{"formula": "rock-salt scandium mononitride", "sg": "No. 225", "xc": "r2SCAN+SOC", "cell volume per atom [A^3/atom]": 11.4, "experiment": "volume = 10.94 Å³/atom (diffraction)"}
{"formula": "trigonal germanium carbide", "sg": "No. 156", "xc": "r2SCAN+D3(BJ)", "cell volume per atom [A^3/atom]": 11.8}
{"formula": "orthorhombic HfVSiGe", "sg": "No. 25", "xc": "PBE", "cell volume per atom [A^3/atom]": 16.4}
{"formula": "trigonal LaAl2ScO6", "sg": "No. 156", "xc": "WC", "cell volume per atom [A^3/atom]": 11.2}
{"formula": "tetragonal Hg2MgS2Se", "sg": "No. 119", "xc": "PBEsol", "cell volume per atom [A^3/atom]": 25.5}
{"formula": "hexagonal Au2AgSn", "sg": "No. 187", "xc": "SevenNet-l3i5 (machine-learned potential)", "cell volume per atom [A^3/atom]": 20.0}
{"formula": "hexagonal scandium monotelluride", "sg": "No. 194", "xc": "PET-OMat-S (machine-learned potential)", "cell volume per atom [A^3/atom]": 25.6, "experiment": "volume = 24.71 Å³/atom (293 K, diffraction)"}
{"formula": "Na3Sb", "sg": "Pmm2", "case": "+2.4% uniaxial strain along [010]", "xc": "SevenNet-l3i5 (machine-learned potential)", "cell volume per atom [A^3/atom]": 28.8, "experiment": "unstrained Na3Sb (P63/mmc): volume = 29.48 Å³/atom (diffraction)"}
{"formula": "In3Al2As2Sb3", "sg": "R3m", "case": "-2% biaxial strain in the (0001) plane", "xc": "PET-OMat-S (machine-learned potential)", "cell volume per atom [A^3/atom]": 30.2}
{"formula": "hexagonal nickel(II) telluride", "xc": "LAK", "cell volume per atom [A^3/atom]": 19.3, "experiment": "volume = 18.45 Å³/atom (diffraction)"}
{"formula": "orthorhombic TaMo3S8", "sg": "No. 44", "xc": "r2SCAN+D3(BJ)", "cell volume per atom [A^3/atom]": 18.2}
{"formula": "rhombohedral LiICl2", "sg": "No. 166", "case": "4.5 GPa", "xc": "PBE+D3(BJ)", "cell volume per atom [A^3/atom]": 24.4}